| crystal | space group | functional | remark | result | measured |
|---|---|---|---|---|---|
| tetragonal InAl4N5 | I-4 | r2SCAN | - | ε_elec from r2SCAN 4.75 | Al0.8In0.2N (alloy, P63mc): electronic permittivity = 4.8 (film, along c, 300 K, spectroscopic ellipsometry) |
| Sr2FeO4 | I4/mmm | r2SCAN | the magnetic order is undecided | net magnetic moment μ 0.5 μB per atom | - |